When Ta$_{2}$O$_{5}$ (space group Pmm2) (-1.6% uniaxial strain parallel to [010]) is calculated with PET-OMat-S+D3(BJ) (machine-learned potential), the V/N is 12.5 Å³/atom. As measured, unstrained Ta2O5 (Pmmm) has a volume of 12.73 Å³/atom (diffraction). When Al$_{4}$Te$_{2}$SeS (space group P3m1) is calculated with PBE+D3(BJ), the V/N is 26.6 Å³/atom. We ran PBEsol on Ge$_{5}$SiN$_{8}$ (space group Pm) ((100) biaxial strain, ε = +2%) and found that its electron effective mass m* is 0.27 mₑ. When AlScLa$_{2}$O$_{6}$ (space group I4/m) ((001) biaxial strain, ε = +2%) is calculated with MACE-MPA-0 (machine-learned potential), the E(ε) − E(0) is 8.543 meV per atom and the average in-plane normal stress (+ tensile, − compressive) is 5.377 GPa.